Simulation summary

Task: estimate the LDA result for In2Ga6TeSe7 in P3m1 (+1.8% shear strain between [1-100] and [0001]).
Answer: hole eff. mass (directional harmonic avg.) 0.129 m₀, energy difference ΔE with respect to the unstrained lattice 0.213 meV per atom and σ_shear 0.152 GPa

Q: What does PBEsol give for Ge2CO6 in C222 (with the lattice vectors of Si2CO6)?
A: The average electron effective mass is 0.51 m₀.

Task: estimate the PBE+D3(BJ) result for HfTiPtSe6 in P3m1 ((0001) in-plane biaxial strain of +3%) (remark: doubtful).
Answer: density of states N(E) averaged over approximately E_F ± 0.2 eV 0.258 states/eV per atom

Q: What does WC give for SrCoNO2 in P4/mmm (+2.4% [110] uniaxial strain) (remark: doubtful)?
A: The spin polarization near the Fermi level is -45.95 %.

Task: estimate the MACE-MPA-0 (machine-learned potential) result for TaNb3O8 in C2/m.
Answer: shear modulus (VRH average) 71.82 GPa, aggregate Young's modulus Y (VRH) 195.1 GPa, Poisson's ratio ν_H in the Hill approximation 0.358, longitudinal sound velocity v_l (polycrystalline) 6.979 km/s, aggregate shear-wave velocity V_S 3.280 km/s and Debye temperature derived from elastic moduli 477.7 K

Task: estimate the PBEsol+D3(BJ) result for tin monophosphide in I4mm ((001) in-plane biaxial strain of -1%).
Answer: density of states N(E) averaged over approximately E_F ± 0.2 eV 0.247 states/eV per atom and ⟨v_F⟩ 13.51 10⁵ m/s

Task: estimate the PW91+SOC result for δ-tungsten mononitride.
Answer: density of states N(E) averaged over approximately E_F ± 0.2 eV 0.529 states/eV per atom and ⟨v_F⟩ 6.585 10⁵ m/s

Task: estimate the PBE+D3(BJ) result for Sb in Cmce.
Answer: volume 29.7 A^3/atom
Experiment gives Sb (R-3m) a volume of 30.21 Å³/atom (299 K, diffraction).

Q: What does PBE give for InGaN2 in Pmn2_1?
A: The lattice parameter along the a axis is 3.387 angstrom, the b-axis length is 5.945 angstrom, the lattice parameter c is 5.479 angstrom, the density is 6.398 g/cm3, the mean distance to the closest neighbouring atom is 2.013 angstrom and the shortest bond length from Ga to its first coordination sphere is 1.949 angstrom.

Q: What does rVV10 give for Hf3TaSe7Te in P3m1 (+1.5% [0001] uniaxial strain)?
A: The density of states N(E) averaged over approximately E_F ± 0.4 eV is 0.287 states/eV per atom, the energy difference ΔE with respect to the unstrained lattice is 0.690 meV per atom and the σ_uniaxial (tensile > 0) is 0.575 GPa.

Task: estimate the PBEsol result for FeB-type titanium monosilicide in Pnma (+0.8% [010] uniaxial strain).
Answer: density of states N(E) averaged over approximately E_F ± 0.2 eV 0.296 states/eV per atom, energy difference ΔE with respect to the unstrained lattice 0.474 meV per atom and σ_uniaxial (tensile > 0) 1.739 GPa

Task: estimate the MACE-MPA-0 (machine-learned potential) result for HfTiO4 in Cmmm (on the lattice of GeTiO4) (remark: without LO-TO splitting).
Answer: highest Γ-point phonon frequency 924 cm-1

Q: What does r2SCAN+rVV10 give for PtSeTe in P3m1 (P3m1 atomic arrangement with 75% mixed pairs) (remark: doubtful: it includes the strain energy of another functional's geometry)?
A: The heat of formation is -0.42 eV/atom.

Q: What does r²SCAN give for fluorite-type cobalt disilicide in Fm-3m (+0.5% [111] uniaxial strain)?
A: The softest optical mode frequency at q = 0 (negative if unstable) is 336.7 cm-1.

Task: estimate the GW (G0W0 from PBE) result for tantalum dioxide fluoride in P4/mmm (-1.5% [110] uniaxial strain).
Answer: calculated lowest direct band-gap energy E_dir 3.873 eV
Experiment gives unstrained TaO2F (perovskite-type with empty A site, Pm-3m) a band gap of 4.1 eV (powder, diffuse reflectance).

Task: estimate the MACE-MPA-0 (machine-learned potential) result for MnZrO3 in R3c (remark: not the ground state).
Answer: volume 13.1 A^3/atom